Computed values

r2SCAN+U gives iron(II) titanate [C2/c, No. 15] a site magnetic moment (max.) of 3.33 μB, a μ0M of 0.00 T and an energy of the lowest non-ferromagnetic order relative to the ferromagnetic state of -9.6 meV per magnetic atom. In experiments on FeTiO3 (R-3), the ordered moment is 4 μB (for Fe, approximate, neutron diffraction). r2SCAN predicts that AlMgBO₄ [I-4, No. 82] has a volume per atom of 10.2 Å³/atom. Measurements on AlMgBO4 (Pnma) find a volume of 8.66 Å³/atom (diffraction). r2SCAN gives MoBeB [P63/mmc] an E_form of -0.41 eV atom⁻¹. r2SCAN predicts that the cesium copper vanadium selenide Cs₂CuVSe₄ [Fddd, No. 70] has a calculated energy band gap of 0.97 eV. r2SCAN predicts that Mg₂PN₃ [Cmc2₁, No. 36] has a density of 3.12 g/cm³ and a cohesive energy of 4.65 eV atom⁻¹. PBE predicts that the titanium manganese cobalt antimonide Ti₂MnCo₃Sb₃ [Imm2, No. 44] has a density of 7.53 g/cm³, a formation energy ΔEcp relative to the most competing phases of 40 meV atom⁻¹, a cohesive energy of 4.61 eV atom⁻¹ and a DOS(EF) of 0.41 per eV per atom. r2SCAN+U gives the strontium cobalt oxide Sr₂CoO₄ [Ama2, No. 40] a density of 4.55 g/cm³ and a formation energy ΔEcp relative to the most competing phases of 37 meV atom⁻¹. r2SCAN predicts that Ag3VO4 [R3m] has a density of 6.17 g/cm³ and a cohesive energy of 4.31 eV atom⁻¹. r2SCAN+U gives Cr3F7 [P21/m] a volume per atom of 13.0 Å³/atom. PBE gives Mo₂NdSiC [Cmcm, No. 63] (remark: 4f moments left out) a magnetization M of 0.00 μ_B/atom. HSEsol predicts that Lu₂O₂IBr [P2₁/m, No. 11] has a magnetization M of 0.00 μ_B/atom. a learned potential, on a structure that the potential relaxed and DFT didn't gives KSbTe₂ [Cc, No. 9] a V_MLIP (MLIP-relaxed geometry, not DFT-relaxed) of 39.66 Å³/atom, a ΔEf with both energy and relaxation from an ML potential instead of DFT of -0.522 eV atom⁻¹ and a MLP-predicted formation energy with respect to competing phases for a structure relaxed by the MLP only, without DFT of 52 meV atom⁻¹. r2SCAN+rVV10 predicts that NiSbTe [P213] has a magnetization M of 0.00 μ_B/atom. r2SCAN+rVV10 predicts that orthorhombic cesium lead bromide has a G-modulus of 7 GPa and an E of 19 GPa. In the lab, it shows a Young's modulus of 15.8 GPa. HSEsol predicts that La3SbSe3 [P2221] has an E_form of -2.09 eV atom⁻¹. r2SCAN gives the calcium vanadium molybdenum oxide CaVMoO₆ [Cm, No. 8] a density of 4.07 g/cm³, a formation energy ΔEcp relative to the most competing phases of 90 meV atom⁻¹ and a cohesive energy of 5.89 eV atom⁻¹. r2SCAN gives the sodium europium tungsten oxide NaEuW₂O₆ [Imm2, No. 44] a density of 8.78 g/cm³, a formation energy ΔEcp relative to the most competing phases of 101 meV atom⁻¹, a cohesive energy of 6.06 eV atom⁻¹ and a DOS(EF) of 0.28 per eV per atom. PBE gives the lanthanum gold telluride LaAuTe [Pnma, No. 62] a calculated direct gap Eg^dir of 0.12 eV. r2SCAN+rVV10 predicts that RbAuTe [P63/mmc] has an E_form of -0.74 eV atom⁻¹. r2SCAN+rVV10 gives the cesium sodium phosphide Cs₂NaP [R3m, No. 160] a volume per atom of 38.5 Å³/atom. r2SCAN predicts that NaBO2 [I-42d] has a density of 3.24 g/cm³, a formation energy ΔEcp relative to the most competing phases of 75 meV atom⁻¹ and a cohesive energy of 5.60 eV atom⁻¹. In experiments on NaBO2 (phase not stated), the density is 2.46 g/cm³ (298 K, hexagonal crystals). r2SCAN+rVV10 gives SnCs₂I₂Br₄ [Imm2, No. 44] a magnetization M of 0.00 μ_B/atom. r2SCAN gives intermetallic Zr₂Pb [I4/mmm, No. 139] a magnetization M of 0.00 μ_B/atom. a learned potential, on a structure that the potential relaxed and DFT didn't gives potassium manganese fluoride [Cmcm, No. 63] a V_MLIP (MLIP-relaxed geometry, not DFT-relaxed) of 14.21 Å³/atom, a ΔEf with both energy and relaxation from an ML potential instead of DFT of -3.015 eV atom⁻¹ and a MLP-predicted formation energy with respect to competing phases for a structure relaxed by the MLP only, without DFT of 42 meV atom⁻¹. Measurements on KMnF3 (Pm-3m) find a volume of 14.70 Å³/atom (298 K, diffraction). r2SCAN predicts that IrCo₂As₃S₃ [P2₁, No. 4] has an E_form of -0.54 eV atom⁻¹. PBE predicts that Heusler GaNbCo₂ has a site magnetic moment (max.) of 1.04 μB, a μ0M of 0.44 T, an absolute value of the spin polarization at EF of 100 % and an energy of the lowest non-ferromagnetic order relative to the ferromagnetic state of 73 meV per magnetic atom. In the lab, it shows a saturation moment per atom of 0.4475 μB (10 K, magnetization). PBE predicts that Mg₄OTe₃ [P-43m, No. 215] has a volume per atom of 41.7 Å³/atom. r2SCAN predicts that intermetallic La₃Tl [Pm-3m, No. 221] (no spin) has a G-modulus of 15 GPa and an E of 39 GPa. HSE06 gives BaZrN2 [P4/nmm] a volume per atom of 18.1 Å³/atom. HSE06 gives actinium bromide [P6₃/mmc, No. 194] a calculated energy band gap of 3.86 eV. r2SCAN gives the cesium cobalt manganese sulfide Cs₂CoMn₂S₄ [C222, No. 21] a density of 4.08 g/cm³, a formation energy ΔEcp relative to the most competing phases of 26 meV atom⁻¹ and a cohesive energy of 3.85 eV atom⁻¹. r2SCAN predicts that the lithium palladium hydride Li₂PdH₆ [Fm-3m, No. 225] has a volume per atom of 8.3 Å³/atom.